Simulation summary

Formula  Space group  System  Functional  Remark  Result  expt.
wurtzite zinc oxide  P63mc  -  r2SCAN+D4  the highest of several in any direction  longitudinal optical phonon frequency at the Γ point 573 cm⁻¹  zone-centre LO phonon = 583 cm⁻¹ (wurtzite, E1, bulk, Raman)
chalcopyrite zinc germanium arsenide  I-42d  -  OFR2  -  computed lowest direct bandgap 0.43 eV  band gap = 1.15 eV
gamma-Si3N4  Fd-3m  -  DFT (r2SCAN)  -  vL 13.0 km/s; vT 8.24 km/s; Debye temperature θD 1322 K  longitudinal speed of sound = 12.55 km/s (cubic spinel (gamma), ceramic, Brillouin scattering), transverse speed of sound = 7.84 km/s (cubic spinel (gamma), ceramic, Brillouin scattering); Si3N4 (phase not stated): Debye temperature = 1248 K
rhombohedral Zn2In2S5  R3m  -  optB86b-vdW  -  atomic volume 22.1 Å^3/atom  volume = 22.00 Å³/atom (diffraction)
Cs2AgBiBr6  Fm-3m  -  hybrid DFT (HSE06)  without LO-TO splitting  highest phonon wavenumber at q = 0 (without LO–TO splitting) 171 cm⁻¹  highest zone-centre phonon = 175 cm⁻¹ (single crystal, Raman spectroscopy at 532 nm)
rhombohedral boron subphosphide  R-3m  r²SCAN-relaxed geometry  r2SCANh  -  computed lowest direct bandgap 3.36 eV  -
B2 ZrCo  Pm-3m  -  DFT (LDA)  -  E_f -0.32 eV/atom  formation enthalpy = -71.6 kJ/mol, or -0.371 eV/atom (298 K, direct synthesis calorimetry)
hexagonal Bi3(TeO6)(BO3)  P63  -  r2SCAN+rVV10  -  atomic volume 13.8 Å^3/atom  volume = 13.97 Å³/atom (293 K, diffraction)
delafossite cuprous ferrite  -  -  rev-vdW-DF2  the same as without the splitting, since it is a metal in rev-vdW-DF2  maximum phonon frequency at Γ with the non-analytical term correction 668 cm⁻¹  -
cubic cerium monosulfide  Fm-3m  -  RPBE  -  incompressibility 67 GPa  bulk modulus = 82 GPa
orthorhombic CaSi2B2O8  Pnma  -  hybrid DFT (HSE06)  -  static dielectric constant κ 7.1  static permittivity = 6.74 (by parallel-plate capacitance, on a single crystal)
sulvanite (Cu3VS4)  -  -  PBE+U  -  maximum phonon frequency at Γ with the non-analytical term correction 444 cm⁻¹  -
tetragonal barium tungstate  -  -  LAK  without LO-TO splitting  highest phonon wavenumber at q = 0 (without LO–TO splitting) 939 cm⁻¹  highest zone-centre phonon = 924 cm⁻¹ (scheelite, tetragonal, powder, Raman)
fluorapatite (calcium fluoride phosphate)  -  -  r2SCAN+D3  -  isotropic modulus of rigidity 45.4 GPa; isotropic modulus of elasticity E 118 GPa; isotropic Poisson's ratio 0.301; C11 159 GPa; C12 53.6 GPa; C13 68.0 GPa  shear modulus = 46.4 GPa (fluorapatite, mineral, ultrasonic), Young's modulus = 120 GPa (apatite, powder, natural mineral, isotropic compact, extrapolated from high pressure to full density, ultrasonic wave propagation), Poisson's ratio = 0.28 (apatite, powder, natural mineral, isotropic compact, extrapolated from high pressure to full density, ultrasonic wave propagation), C11 = 141 GPa (fluorapatite, 298 K), C12 = 46 GPa (fluorapatite, 298 K), C13 = 56 GPa (fluorapatite, 298 K)
M'-YTaO4  P2/c  -  SCAN  -  E_f -3.56 eV/atom  formation enthalpy = -2067 kJ/mol (M' monoclinic, powder, 298 K, oxide melt solution calorimetry with literature oxide enthalpies)
1T-platinum disulfide  -  -  HSE06+D3  -  atomic volume 17.1 Å^3/atom  volume = 18.26 Å³/atom (diffraction)
cubic Mn3Al2Si3O12  Ia-3d  -  BLYP  -  atomic volume 10.3 Å^3/atom  volume = 9.83 Å³/atom (293 K, diffraction)
cubic lithium sulfide  -  -  DFT (PBE)  -  atomic volume 15.5 Å^3/atom  volume = 15.62 Å³/atom (diffraction)
monoclinic K3Ta2AsSe11  Cc  -  rVV10  -  E_f -0.70 eV/atom  -
rock-salt calcium telluride  -  -  vdW-DF3-opt2  -  isotropic modulus of rigidity 26.2 GPa; isotropic modulus of elasticity E 64.6 GPa; isotropic Poisson's ratio 0.232; C11 95.0 GPa; C12 12.8 GPa; C13 12.8 GPa  -
FeB-type YNi  -  -  PET-OMATPES (a learned potential that was trained on r2SCAN), at its own relaxed structure and not DFT's  -  E_f -0.38 eV/atom  -
rhombohedral antimony  -  -  BLYP  it relaxed far from the starting structure  lattice parameter a 4.255 angstrom; c-axis lattice parameter 31.653 angstrom  a = 4.31, c = 11.279 Å (powder, 298 K)
cubic YCu  Pm-3m  -  MS2  -  lattice parameter a 3.454 angstrom  a = 3.476 Å (CsCl type, 298 K)
CdI2-type cobalt(II) bromide  -  -  DFT (r2SCAN)  -  isotropic modulus of rigidity 9.23 GPa; isotropic modulus of elasticity E 24.0 GPa; isotropic Poisson's ratio 0.300; C11 67.8 GPa; C12 24.9 GPa; C13 3.7 GPa  -
3C-silicon carbide  F-43m  -  AM05  -  C33 389 GPa; C44 244 GPa; C66 244 GPa  C44 = 256 GPa (cubic)
orthoferrite SmFeO3  Pnma  -  vdW-DF2  4f levels left out  computed lowest direct bandgap 0.57 eV  optical gap = 2.06 eV
tetragonal CZTS  I-4  -  DFT (LDA)  -  atomic volume 18.8 Å^3/atom  volume = 20.02 Å³/atom (293 K, diffraction)
orthorhombic Cs2Hg3S4  Ibam  -  r2SCANh  -  lattice parameter a 6.321 angstrom; cell length b 11.760 angstrom; c-axis lattice parameter 14.540 angstrom  a = 6.278, b = 11.601, c = 14.431 Å (293 K, diffraction, on the paper's own axes)
B2 ZrIr  -  -  HSE06+D3  -  magnetization M 0.20 Bohr magnetons per atom  -
rock-salt KCl  Fm-3m  -  HSE06+D3  -  computed lowest direct bandgap 6.68 eV  band gap = 8.5 eV (rock-salt, approximate)
defect chalcopyrite cadmium indium telluride  -  -  rVV10  -  lattice parameter a 6.364 angstrom; c-axis lattice parameter 12.703 angstrom  a = 6.2 Å
sillenite-type Bi12GeO20  -  -  AM05  -  computed bandgap energy 2.48 eV  band gap = 3.25 eV (optical)